Computed values

With r²SCAN, we obtain for the (1 1 1) facet of HZO [Pc] (remark: may be polar) a specific surface energy of 1.61 J m⁻².
Calculations on LuScC [R3m] with r2SCAN+D4 yield a modulus of rigidity (G) of 46 GPa and a Young's modulus E of 117 GPa.
Calculations on MgCr<sub>4</sub>Pd<sub>5</sub>Pt<sub>2</sub> [P4/mmm] with r²SCAN yield a net magnetic moment μ of 0.00 Bohr magnetons per atom.
With G0W0 from r2SCAN, we obtain for zinc cyanamide [I-42d] a calculated fundamental band gap from G₀W₀ of 5.63 eV. Experimentally, it has a band gap of 4.32 eV (indirect gap).
With HSE, we obtain for beta-tin tetraborate a calculated band-gap energy of 4.77 eV.
Calculations on alpha-bismuth trioxide [P2<sub>1</sub>/c] with r2SCAN+D4 yield a net magnetic moment μ of 0.00 Bohr magnetons per atom.
Calculations on Zn5Ti4Ta2O18 [R-3] with r2SCANh yield a calculated band-gap energy of 4.56 eV.
With r²SCAN, we obtain for Ba2CdS2F2 [P42/nmc] a mass density of 4.98 g/cc, a decomposition energy ΔE<sub>d</sub> (compound minus competing phases) of 17 meV per atom and a cohesive energy of the solid of 4.54 eV/atom.
With r²SCAN, we obtain for silicon diselenide [P2<sub>1</sub>/c] an atomic volume of 30.4 Å³/atom. As measured, SiSe2 (Ibam) has a volume of 28.28 Å³/atom (diffraction).
Calculations on W<sub>2</sub>Te<sub>3</sub>Se [Cmce] with r2SCAN+rVV10 yield a mass density of 9.35 g/cc, a decomposition energy ΔE<sub>d</sub> (compound minus competing phases) of 35 meV per atom and a cohesive energy of the solid of 4.71 eV/atom.
Calculations on Mo<sub>4</sub>Pd<sub>3</sub>Au [P4mm] with GGA-PBEsol yield an atomic volume of 15.1 Å³/atom.
Calculations on the (3 1 0) facet of CsCuWTe<sub>4</sub> [I-4] with r2SCAN+rVV10 yield a specific surface energy of 0.28 J m⁻².